Computed values

TiSiC2 [P3m1, no. 156], biaxially strained by +3% in the (0001) plane by PBEsol -> strain component in the direction normal to (0001) -1.984 %
In2Ni3Cu [P-6m2, no. 187], biaxially strained by -0.5% in the (0001) plane by PBEsol -> D(E) averaged from about 0.2 eV below to about 0.2 eV above EF 0.508 states/eV per atom, strain energy Es 0.885 meV/atom
gray tin (Sn) by r2SCAN -> D(E) averaged from about 0.2 eV below to about 0.2 eV above EF 0.030 states/eV per atom, modulus of rigidity (Hill average) 24.87 GPa, E_VRH 62.67 GPa, elastic constant C11 67.24 GPa, elastic constant C12 31.67 GPa, elastic constant C44 31.13 GPa; vs experimental value: C11 = 69 GPa (inelastic neutron scattering), C12 = 29.3 GPa (gray tin), C44 = 36.2 GPa (semiconducting form); Sn (I41/amd): shear modulus = 20 GPa, Young's modulus = 54.3 GPa (polycrystal, 291 K, cast, static or longitudinal vibrations)
W3NbSe8 [Pmm2, no. 25], -3% biaxial strain in (010), no Poisson relaxation by LDA (remark: doubtful) -> D(E) averaged from about 0.4 eV below to about 0.4 eV above EF 0.291 states/eV per atom
Al2BeP2S [P-6m2, no. 187] by PBE -> hole effective mass mh* harmonically averaged over directions 0.413 m0
LuYSi2O7 [C2, no. 5] by PBE -> electron band mass 0.49 m0
B2 TiCo [Pm-3m] by r2SCAN -> D(E) averaged from about 0.2 eV below to about 0.2 eV above EF 0.592 states/eV per atom, mean magnitude of the group velocity on the Fermi surface 4.213 10⁵ m/s, spin polarization near EF 66.39 %, maximum local spin moment 1.362 μB
MoNaC3 [Pm-3m, no. 221] by PET-MAD-S 1.6 (machine-learned potential) -> B0 141 GPa
Sn3TiS4Se4 [C2/m, no. 12] by SevenNet-l3i5 (machine-learned potential) -> V/N 25.4 A^3/atom
ordered Sc0.5In0.5N [R-3m, no. 166] by PET-MAD-S 1.6 (machine-learned potential) -> B0 199 GPa
NiMnCs2F6 [R3m, no. 160] by r2SCAN -> maximum local spin moment 4.600 μB
TaNbC2 [P-6m2] by PET-OMAD-S (machine-learned potential) -> lowest optical-branch frequency at the BZ center (negative for an imaginary mode) 173.5 cm⁻¹
Ti2HfPb3O9 [Cmmm, no. 65], pressurized to 8 GPa by BLYP -> hole effective mass mh* harmonically averaged over directions 0.492 m0
Pt2ZnSn [F-43m], at 16 GPa by PBEsol -> V/N 15.0 A^3/atom
GaSe, atomically thin sheet by HSE06@PBE -> ionisation energy 6.30 eV
ordered Sn0.2Si0.8C [P3m1, no. 156], +3% [11-20] uniaxial strain by PBEsol -> average strain perpendicular to the loading direction -0.503 %
Si7C4Ge3 [Cm], +1.5% uniaxial strain along [001] by PBE -> theoretical VBM–CBM gap 0.00 eV
MoO2, atomically thin sheet by PET-MAD-S 1.6 (machine-learned potential) -> average in-plane Young's modulus Y2D 235.3 N/m
HgAs2O6 [P-31m, no. 162], biaxially strained by +2.25% in the (0001) plane by PBE -> strain energy Es 12.25 meV/atom, mean in-plane stress (negative in compression) 7.120 GPa
cubic spinel In2ZnO4, +2% [111] uniaxial strain by r2SCAN -> electron band mass 0.20 m0
B2 ScAl [Pm-3m], +4.5% biaxial strain in the (111) plane by PBE -> V/N 21.0 A^3/atom
TaHfSi2 [Immm, no. 71], lattice parameters set to TiTaSi2 values by PBE -> D(E) averaged from about 0.2 eV below to about 0.2 eV above EF 0.395 states/eV per atom, mean magnitude of the group velocity on the Fermi surface 6.855 10⁵ m/s
hcp Ru [P63/mmc], at 4 GPa by PBE -> D(E) averaged from about 0.2 eV below to about 0.2 eV above EF 0.828 states/eV per atom, modulus of rigidity (Hill average) 208.2 GPa, E_VRH 517.9 GPa, elastic constant C11 606.3 GPa, elastic constant C12 195.8 GPa, elastic constant C13 186.8 GPa; vs experimental value: Ru (hcp, P63/mmc) at ambient pressure: shear modulus = 173 GPa, Young's modulus = 413.8 GPa, C12 = 187.8 GPa (single crystal, 298 K), C13 = 168 GPa (300 K); Ru (hexagonal, P63/mmc) at ambient pressure: C11 = 563 GPa (single crystal, 298 K)
ordered Cd0.75Mg0.25Te [Cmmm, no. 65] by PET-OMat-S (machine-learned potential) -> V/N 28.4 A^3/atom